HSE06@PBE run on rutile-type ZrO2 (P42/mnm), -1.2% biaxial strain in the (100) plane finished: calculated Eg = 5.49 eV [experiment: unstrained ZrO2 (phase not stated): band gap = 5.68 eV]
GGA-PBEsol run on AlVC₂ (P3m1, no. 156), -2% uniaxial strain along [0001] finished: largest on-site spin moment = 0.306 Bohr magnetons, strain energy = 3.426 meV atom⁻¹, applied uniaxial stress (σ > 0 for tension) = -5.299 GPa
PBE+D4 run on MgInAlO₄ (R3m, no. 160), +2% uniaxial strain along [1-100] finished: calculated Eg = 2.63 eV
GW (G0W0@PBE) run on LuCuNBr (P3m1, no. 156), on the lattice of LuCuNI (remark: doubtful) finished: calculated Eg = 2.24 eV
GFN1-xTB (tight binding) run on WZrS4 (P-6m2), +1.5% biaxial strain in the (0001) plane (remark: doubtful: it relaxed to a cell whose proportions differ from the given one's by over 8%) finished: calculated Eg = 0.00 eV
SevenNet-l3i5 (machine-learned potential) run on LaYLu₂O₆ (Pm, no. 6) finished: Voigt–Reuss–Hill shear modulus = 41.44 GPa, Hill Young's modulus EH = 112.7 GPa, νH = 0.359, polycrystalline longitudinal sound velocity = 4.873 km s⁻¹, transverse wave speed cT in a polycrystalline solid = 2.282 km s⁻¹, ΘD (elastic) = 316.9 K
PBEsol+D3(BJ) run on CuSe (P6₃mc, no. 186) (remark: doubtful: it includes the strain energy of another functional's geometry) finished: E_form = 0.01 eV atom⁻¹ [experiment: CuSe (P63/mmc): formation enthalpy = -39.5 kJ/mol (powder, 298.15 K, calorimetry)]
optB88-vdW run on Ga3AlO6 (Cm), +1.6% biaxial strain in the (001) plane finished: calculated Eg = 2.59 eV [experiment: Al0.5Ga1.5O3 (alloy, monoclinic beta, C2/m): band gap = 5.15 eV (film, XPS energy loss onset)]
GGA-PBEsol run on TaZr₃Si₃Ge (Pmm2, no. 25) finished: E_form = -0.54 eV atom⁻¹
r²SCAN run on Mo3Sb7 (Im-3m), +1% uniaxial strain along [111] finished: calculated Eg = 0.00 eV
GGA-PBEsol run on In3ScO6 (R3), -2.25% biaxial strain in the (0001) plane finished: strain energy = 13.16 meV atom⁻¹, average of the two in-plane principal stresses (tension taken as positive) = -7.318 GPa
GGA-PBE run on ordered Zr₀.₂Ti₀.₈N (Immm, no. 71) finished: V/N = 10.2 Å^3/atom
GGA-PBE run on Mo2TaS5Se, sheet finished: density of states N(E) averaged over approximately EF ± 0.2 eV = 0.340 states/eV per atom
GGA-PBEsol run on Pb₂Pd₃Ge (R3̄m, no. 166) finished: density of states N(E) averaged over approximately EF ± 0.2 eV = 0.524 states/eV per atom
vdW-DF run on beta-Si₃N₄, started as P63 finished: energy difference ΔE with respect to the P63/m phase = 0.00 meV atom⁻¹
PET-OMat-S (machine-learned potential) run on In₃GaAs₂Sb₂ (R3m, no. 160), -0.5% uniaxial strain along [11-20] finished: V/N = 31.4 Å^3/atom